r²SCAN predicts that rhombohedral double perovskite Ba$_{2}$BiTaO$_{6}$ (under biaxial strain of +0.8% in the (0001) plane) (remark: doubtful) has a reciprocal of the direction-averaged inverse hole effective mass of 0.411 mₑ.

When unstrained NiFe (alloy, Fm-3m) is measured, the ordered moment is 2.6 μB (for Fe, neutron diffuse scattering). DFT-LDA predicts that NiFe in C2/m (+0.75% biaxial strain in the (100) plane) has a density of states within about 0.2 eV of the Fermi energy of 0.897 states/eV per atom, a mean Fermi velocity ⟨v$_{F}$⟩ of 2.951 10⁵ m/s, a spin polarisation in the vicinity of the Fermi level of -62.09 % and a maximum atom-resolved spin moment of 2.638 μ_B.

PBE0 predicts that TiSi$_{2}$O$_{6}$ in C222 (under biaxial strain of -2% in the (001) plane) has a computed electronic band gap of 6.59 eV.

PET-OMat-S (machine-learned potential) gives ordered HgTe$_{0.5}$S$_{0.5}$ in R$\bar{3}$m a volume of 25.4 Å³/atom.

vdW-DF-C09 gives IrCu in Cmmm a density of states within about 0.2 eV of the Fermi energy of 1.067 states/eV per atom and a mean Fermi velocity ⟨v$_{F}$⟩ of 3.815 10⁵ m/s.

GGA-PBE gives Li$_{2}$VCrO$_{4}$ in C2/m (ε_[001] = -3%, uniaxial) a net magnetic moment μ of 0.00 μB per atom.

GGA-PBE predicts that ordered Mg$_{1.5}$Cd$_{1.5}$Sb$_{2}$ in P$\bar{4}$2m (under an applied pressure of 3 GPa) has a volume of 29.1 Å³/atom.

In the lab, unstrained MoTe2 (P63/mmc) shows a volume of 24.96 Å³/atom (diffraction). rev-vdW-DF2 predicts that 2H-MoTe2 in P63/mmc (-1% biaxial strain in the (0001) plane) has a volume of 25.0 Å³/atom.

GGA-PBE gives WSn$_{2}$ in P6$_{4}$22 a bulk modulus B of 130 GPa.

GW (G₀W₀@PBE) predicts that PbSi$_{2}$C$_{3}$ in I$\bar{4}$m2 has a computed electronic band gap of 1.52 eV.

r²SCAN gives ordered Cd$_{0.5}$Hg$_{0.5}$Se$_{0.5}$Te$_{0.5}$ in P3m1 (sheared by +6.75% between the [0001] and [11$\bar{2}$0] axes) a mean nearest-neighbour distance of 2.710 Å, a shortest Cd nearest-neighbour distance of 2.660 Å and a distance from Cd to its farthest first-shell neighbor of 2.818 Å.

GGA-PBE gives LiH in Fm-3m (-3% biaxial strain in the (111) plane, other dimensions held) an E$_{strained}$ − E$_{unstrained}$ of 5.322 meV atom⁻¹ and an average in-plane normal stress (+ tensile, − compressive) of -3.770 GPa.